Tersoff (force field) gives GeSi3 (P-6m2) (remark: without LO-TO splitting) a highest zone-center phonon of 521 cm⁻¹. Measurements on Si0.75Ge0.25 (diamond-type random alloy, Fd-3m) find a highest zone-centre phonon of 502 cm⁻¹ (film, 300 K, Raman scattering).

LDA gives Ti₃VSi₈ (#21) (biaxially strained by -2% in the (001) plane) a density of states within about 0.4 eV of the Fermi level of 0.282 states/eV per atom.

SevenNet-l3i5 (machine-learned potential) predicts that Lu2O3 (P-4m2) has a volume of 14.7 Å³ per atom. Measurements on Lu2O3 (I213) find a volume of 14.02 Å³/atom (diffraction).

r2SCAN gives TaTi₃Si₃Ge (#6) a formation energy of -0.67 eV per atom.

PBE gives LuBiTa₂Se₈ (#8) a density of 6.539 g/cm³, a mean distance to the nearest neighbour of 2.561 Å, a lattice constant a of 19.23 Å, a lattice constant b of 5.131 Å, a lattice constant c of 7.095 Å and a β of the conventional cell of 92.08 °.

GFN1-xTB (tight binding) predicts that GeSi₇C₈ (#160) (under uniaxial strain of -3% in the [0001] direction) has a hole mass (harmonic mean over directions) of 0.780 m_e.

SevenNet-0 (machine-learned potential) predicts that Bi₂TaSbO₈ (#8) has a bulk modulus of 80 GPa.

optB88-vdW predicts that a nanosheet of lead monoselenide (PbSe) (remark: doubtful) has an electron affinity of 4.57 eV.

PBEsol predicts that Ti₂SiGe₃ (#21) (biaxially strained by -2% in the (001) plane) has an energy relative to the unstrained cell of 11.57 meV/atom and a mean in-plane stress, positive in tension of -6.391 GPa.

PBE gives VPdSi (P-62m) (remark: not the ground state) a magnetic moment of 0.41 μB per atom.

PBE predicts that caesium silver antimony iodide (Cs₂AgSbI₆) (#123) has a lattice constant a of 6.054 Å, a lattice constant c of 12.43 Å, a density of 4.581 g/cm³, a mean distance to the nearest neighbour of 3.225 Å, a shortest distance from Cs to its first shell of neighbours of 4.027 Å and a longest distance from Cs to its first shell of neighbours of 4.315 Å.

PET-OMat-S (machine-learned potential) predicts that Au2Al (P63/mmc) has a volume of 16.9 Å³ per atom.

PET-OMat-S (machine-learned potential) gives CoCu₃ (#221) (remark: without LO-TO splitting) a highest zone-center phonon of 252 cm⁻¹.

GFN1-xTB (tight binding) predicts that GeSi₃C₃Sn (#156) (at p = 2 GPa) has a volume of 13.7 Å³ per atom.

MACE-MPA-0+D3(BJ) (machine-learned potential) predicts that Ga₃AsSb₂ (#119) ([001] axis strained by +2.4%, remaining dimensions unchanged) has an energy relative to the unstrained cell of 3.741 meV/atom and a uniaxial stress, positive in tension of 1.860 GPa.

rev-vdW-DF2 predicts that PbZnSe₂ (#187) has a formation energy of -0.37 eV per atom.

LDA predicts that ZnSnO₂ (#99) has a volume of 16.1 Å³ per atom.

r2SCAN gives SbNbAs₂I₂ (#44) (remark: doubtful: the average over energy may be far from the value at the Fermi level itself, and can even change the other way) a density of states within about 0.4 eV of the Fermi level of 0.299 states/eV per atom.

PBE+U predicts that Rb4MgMn3F12 (Im-3m) has a lattice constant a of 8.526 Å.

PET-MAD-S 1.6 (machine-learned potential) gives anti-CdI2-type ditantalum carbide (biaxially strained by +2.4% in the (0001) plane) a lowest optical phonon at the zone centre (negative if imaginary) of 103.8 cm⁻¹.

PBEsol predicts that Nb2CGa MAX phase (P63/mmc) has a volume of 14.2 Å³ per atom.

PBEsol predicts that Pb₂BiVO₆ (#38) has a calculated smallest direct gap of 1.249 eV.

PBEsol predicts that TiTaAl4 (Imma) (+2.4% biaxial strain in the (100) plane) has a density of states within about 0.4 eV of the Fermi level of 0.500 states/eV per atom, an energy relative to the unstrained cell of 12.68 meV/atom and a mean in-plane stress, positive in tension of 5.246 GPa.

PBEsol gives YScSi₂O₇ (#5) a calculated band gap of 4.72 eV.